First-principles data

| crystal | symmetry | case | method | atomic volume [Å³/atom] | experiment |
|---|---|---|---|---|---|
| cubic barium metastannate | Pm-3m | - | DFT-r2SCAN | 14.1 | volume = 13.87 Å³/atom (diffraction) |
| HfZr₂Mn₉ | P3m1 | - | DFT-r2SCAN | 15.9 | - |
| Au₃Al | Pm-3m | - | DFT-r2SCAN | 16.8 | - |
| V2GaN | P63/mmc | - | DFT-r2SCAN | 11.7 | - |
| Bi7Ru16SbO48 | P-31m | - | DFT-r2SCAN | 12.4 | - |
| Sb₄Se₃ | R-3m | - | r²SCAN+D4 | 28.7 | - |
| Ba2Pd5Ge4 | Cmce | - | DFT-r2SCAN | 21.1 | volume = 20.69 Å³/atom (173 K, diffraction) |
| Y4Ir2Cl | R-3m | - | r²SCAN+D4 | 26.5 | - |
| fcc palladium | - | - | DFT-r2SCAN | 15.0 | volume = 14.75 Å³/atom (diffraction) |
| Tm₂V₃Ge₄ | P2₁/c | - | DFT-r2SCAN | 17.1 | - |
| ZrNi₄Sn | F-43m | NM calculation | DFT-r2SCAN | 13.5 | - |
| CaAlO(BO₃) | Ccc2 | - | DFT-HSE06 | 13.0 | volume = 12.89 Å³/atom (diffraction) |
| Fe₁₃Co₃ | P4/mmm | - | DFT-r2SCAN | 11.5 | - |
| orthorhombic diruthenium trisilicide | - | - | DFT-r2SCAN | 13.7 | volume = 13.45 Å³/atom (diffraction) |
| nickel monotelluride (NiTe) | P4₂/m | - | r²SCAN+rVV10 | 20.9 | NiTe (P63/mmc): volume = 18.15 Å³/atom (diffraction) |
| Zn₁₆ZrGe₈Si₇N₃₂ | P1 | - | r²SCANh | 10.9 | - |